[HSE06] Nb2NiAl3 in R-3m: elastic stiffness c33 = 343.9 GPa, elastic stiffness c44 = 117.5 GPa, Voigt-Reuss-Hill Poisson ratio ν_VRH = 0.216, longitudinal sound velocity vl (polycrystalline) = 7.353 km/s, vt (polycrystal) = 4.426 km/s, Debye characteristic temperature from elastic data = 594.5 K
[PBEsol] Sc4FeZn3 in P4/mmm: elastic stiffness c33 = 118.0 GPa, elastic stiffness c44 = 61.69 GPa, Voigt-Reuss-Hill Poisson ratio ν_VRH = 0.285, longitudinal sound velocity vl (polycrystalline) = 5.422 km/s, vt (polycrystal) = 2.972 km/s, Debye characteristic temperature from elastic data = 383.1 K
[r2SCAN] CeNiSi in I4_1md: elastic stiffness c33 = 168.8 GPa, elastic stiffness c44 = 28.18 GPa, Voigt-Reuss-Hill Poisson ratio ν_VRH = 0.374, longitudinal sound velocity vl (polycrystalline) = 4.762 km/s, vt (polycrystal) = 2.135 km/s, Debye characteristic temperature from elastic data = 270.2 K
[r2SCAN] TaPtSi in P-62m: elastic stiffness c33 = 344.6 GPa, elastic stiffness c44 = 131.2 GPa, Voigt-Reuss-Hill Poisson ratio ν_VRH = 0.293, longitudinal sound velocity vl (polycrystalline) = 5.154 km/s, vt (polycrystal) = 2.787 km/s, Debye characteristic temperature from elastic data = 374.1 K; vs lab value: TaPtSi (Pnma): Debye temperature 318 K (polycrystal, calorimetric, low-temperature specific heat)
[r2SCAN] LaYSbBi in R3m: elastic stiffness c33 = 87.29 GPa, elastic stiffness c44 = 46.24 GPa, Voigt-Reuss-Hill Poisson ratio ν_VRH = 0.252, longitudinal sound velocity vl (polycrystalline) = 3.824 km/s, vt (polycrystal) = 2.202 km/s, Debye characteristic temperature from elastic data = 226.1 K
[PBEsol] ZnCN2 in P63/mmc: elastic stiffness c33 = 414.0 GPa, elastic stiffness c44 = 6.62 GPa, Voigt-Reuss-Hill Poisson ratio ν_VRH = 0.393
[PBEsol] Sr3AsClBr2 in P4/mmm: elastic stiffness c33 = 80.13 GPa, elastic stiffness c44 = 13.66 GPa, Voigt-Reuss-Hill Poisson ratio ν_VRH = 0.241, longitudinal sound velocity vl (polycrystalline) = 3.990 km/s, vt (polycrystal) = 2.329 km/s, Debye characteristic temperature from elastic data = 239.8 K
[PBEsol] Ni12AlBi3 in P4/mmm: elastic stiffness c33 = 230.8 GPa, elastic stiffness c44 = 76.63 GPa, Voigt-Reuss-Hill Poisson ratio ν_VRH = 0.330, longitudinal sound velocity vl (polycrystalline) = 4.853 km/s, vt (polycrystal) = 2.446 km/s, Debye characteristic temperature from elastic data = 349.3 K
[HSE12s] WRu4 in I4/m: elastic stiffness c33 = 505.6 GPa, elastic stiffness c44 = 238.0 GPa, Voigt-Reuss-Hill Poisson ratio ν_VRH = 0.282, longitudinal sound velocity vl (polycrystalline) = 6.484 km/s, vt (polycrystal) = 3.572 km/s, Debye characteristic temperature from elastic data = 495.8 K
[PBEsol] Ba4PTe2Br in I4/mmm: elastic stiffness c33 = 55.41 GPa, elastic stiffness c44 = 10.89 GPa, Voigt-Reuss-Hill Poisson ratio ν_VRH = 0.270, longitudinal sound velocity vl (polycrystalline) = 3.311 km/s, vt (polycrystal) = 1.859 km/s, Debye characteristic temperature from elastic data = 181.4 K
[PBEsol] Ba2TaPbO6 in P4/mmm: elastic stiffness c33 = 218.2 GPa, elastic stiffness c44 = 46.57 GPa, Voigt-Reuss-Hill Poisson ratio ν_VRH = 0.279, longitudinal sound velocity vl (polycrystalline) = 5.128 km/s, vt (polycrystal) = 2.840 km/s, Debye characteristic temperature from elastic data = 380.0 K
[AM05] Cs4RbAuO2Se in P4/mmm: elastic stiffness c33 = 51.76 GPa, elastic stiffness c44 = 6.27 GPa, Voigt-Reuss-Hill Poisson ratio ν_VRH = 0.317, longitudinal sound velocity vl (polycrystalline) = 2.656 km/s, vt (polycrystal) = 1.375 km/s, Debye characteristic temperature from elastic data = 139.1 K
[r2SCAN] SrCuGe in P63/mmc: elastic stiffness c33 = 88.82 GPa, elastic stiffness c44 = 31.17 GPa, Voigt-Reuss-Hill Poisson ratio ν_VRH = 0.288, longitudinal sound velocity vl (polycrystalline) = 4.290 km/s, vt (polycrystal) = 2.342 km/s, Debye characteristic temperature from elastic data = 271.9 K
[PBEsol] AuRhO2 in P6_3/mmc: elastic stiffness c33 = 365.4 GPa, elastic stiffness c44 = 29.97 GPa, Voigt-Reuss-Hill Poisson ratio ν_VRH = 0.384, longitudinal sound velocity vl (polycrystalline) = 4.796 km/s, vt (polycrystal) = 2.079 km/s, Debye characteristic temperature from elastic data = 299.8 K
[r2SCAN] WNi4 in I4/m: elastic stiffness c33 = 346.2 GPa, elastic stiffness c44 = 157.6 GPa, Voigt-Reuss-Hill Poisson ratio ν_VRH = 0.322, longitudinal sound velocity vl (polycrystalline) = 5.740 km/s, vt (polycrystal) = 2.943 km/s, Debye characteristic temperature from elastic data = 436.6 K
[HISS] TlIrS2 in P6_3/mmc: elastic stiffness c33 = 100.4 GPa, elastic stiffness c44 = 21.50 GPa, Voigt-Reuss-Hill Poisson ratio ν_VRH = 0.315, longitudinal sound velocity vl (polycrystalline) = 3.730 km/s, vt (polycrystal) = 1.937 km/s, Debye characteristic temperature from elastic data = 236.9 K
[PBEsol] LuAgO2 in P6_3/mmc: elastic stiffness c33 = 296.6 GPa, elastic stiffness c44 = 10.08 GPa, Voigt-Reuss-Hill Poisson ratio ν_VRH = 0.378
[PBEsol] Ac2HfN2O2 in I4/mmm: elastic stiffness c33 = 298.6 GPa, elastic stiffness c44 = 63.65 GPa, median optical excitation energy = 6.100 eV, Voigt-Reuss-Hill Poisson ratio ν_VRH = 0.278, longitudinal sound velocity vl (polycrystalline) = 5.131 km/s, vt (polycrystal) = 2.845 km/s
[HSE06] HfCuGa in P-62m: elastic stiffness c33 = 203.5 GPa, elastic stiffness c44 = 102.5 GPa, Voigt-Reuss-Hill Poisson ratio ν_VRH = 0.245, longitudinal sound velocity vl (polycrystalline) = 4.804 km/s, vt (polycrystal) = 2.791 km/s, Debye characteristic temperature from elastic data = 365.5 K
[HSE06] Zn2SeO in P-4m2: elastic stiffness c33 = 98.50 GPa, elastic stiffness c44 = 39.24 GPa, Voigt-Reuss-Hill Poisson ratio ν_VRH = 0.335, longitudinal sound velocity vl (polycrystalline) = 4.939 km/s, vt (polycrystal) = 2.459 km/s, Debye characteristic temperature from elastic data = 321.8 K
[LDA] NaZnF3 in R3c: elastic stiffness c33 = 107.4 GPa, elastic stiffness c44 = 33.81 GPa, Voigt-Reuss-Hill Poisson ratio ν_VRH = 0.356, longitudinal sound velocity vl (polycrystalline) = 5.670 km/s, vt (polycrystal) = 2.682 km/s, Debye characteristic temperature from elastic data = 400.2 K
[PBEsol] Ru8Ga in I4/mmm, using the Cu8Ga cell parameters: elastic stiffness c33 = 827.6 GPa, elastic stiffness c44 = 338.9 GPa, Voigt-Reuss-Hill Poisson ratio ν_VRH = 0.305, longitudinal sound velocity vl (polycrystalline) = 8.165 km/s, vt (polycrystal) = 4.325 km/s, Debye characteristic temperature from elastic data = 635.2 K
[HSE06] BiTlSeTe in P-6m2: elastic stiffness c33 = 52.72 GPa, elastic stiffness c44 = 19.33 GPa, Voigt-Reuss-Hill Poisson ratio ν_VRH = 0.285, longitudinal sound velocity vl (polycrystalline) = 2.720 km/s, vt (polycrystal) = 1.493 km/s, Debye characteristic temperature from elastic data = 155.0 K
[HSE06] Ba2CoPtN in P4/mmm (remark: not the ground state; doubtful): elastic stiffness c33 = 248.9 GPa, elastic stiffness c44 = 13.70 GPa, Voigt-Reuss-Hill Poisson ratio ν_VRH = 0.320, longitudinal sound velocity vl (polycrystalline) = 3.710 km/s, vt (polycrystal) = 1.908 km/s, Debye characteristic temperature from elastic data = 225.2 K
[PBEsol] Hf4Ru5In in P4/mmm: elastic stiffness c33 = 363.8 GPa, elastic stiffness c44 = 85.59 GPa, Voigt-Reuss-Hill Poisson ratio ν_VRH = 0.289, longitudinal sound velocity vl (polycrystalline) = 5.051 km/s, vt (polycrystal) = 2.752 km/s, Debye characteristic temperature from elastic data = 359.3 K
[r2SCAN+D3(BJ)] SnS2 in R-3m, using the SnSe2 cell parameters: elastic stiffness c33 = 3.01 GPa, elastic stiffness c44 = 5.25 GPa, Voigt-Reuss-Hill Poisson ratio ν_VRH = 0.132
[r2SCAN] Ir5Pd in P4/mmm, on the lattice of Pt5Pd: elastic stiffness c33 = 367.5 GPa, elastic stiffness c44 = 147.7 GPa, Voigt-Reuss-Hill Poisson ratio ν_VRH = 0.247, longitudinal sound velocity vl (polycrystalline) = 4.671 km/s, vt (polycrystal) = 2.708 km/s, Debye characteristic temperature from elastic data = 361.2 K
[HSE06] TiTa4Re5 in P4/mmm: elastic stiffness c33 = 513.2 GPa, elastic stiffness c44 = 121.7 GPa, Voigt-Reuss-Hill Poisson ratio ν_VRH = 0.294, longitudinal sound velocity vl (polycrystalline) = 5.177 km/s, vt (polycrystal) = 2.795 km/s, Debye characteristic temperature from elastic data = 369.5 K
[r2SCAN] RhPdP in P4/nmm: elastic stiffness c33 = 350.7 GPa, elastic stiffness c44 = 36.55 GPa, Voigt-Reuss-Hill Poisson ratio ν_VRH = 0.348, longitudinal sound velocity vl (polycrystalline) = 5.296 km/s, vt (polycrystal) = 2.554 km/s, Debye characteristic temperature from elastic data = 351.4 K
[r2SCAN] ZnZrPd2 in P6_3/mmc, using the MgZrPd2 cell parameters: elastic stiffness c33 = 206.5 GPa, elastic stiffness c44 = 26.48 GPa, Voigt-Reuss-Hill Poisson ratio ν_VRH = 0.359, longitudinal sound velocity vl (polycrystalline) = 4.399 km/s, vt (polycrystal) = 2.061 km/s, Debye characteristic temperature from elastic data = 264.3 K
[r2SCAN] V3Nb2Al in P4/mmm: elastic stiffness c33 = 273.8 GPa, elastic stiffness c44 = 24.02 GPa, Voigt-Reuss-Hill Poisson ratio ν_VRH = 0.380, longitudinal sound velocity vl (polycrystalline) = 5.824 km/s, vt (polycrystal) = 2.564 km/s, Debye characteristic temperature from elastic data = 347.4 K
[rVV10] TiMoS3Se in R3m: elastic stiffness c33 = 51.19 GPa, elastic stiffness c44 = 10.42 GPa, Voigt-Reuss-Hill Poisson ratio ν_VRH = 0.276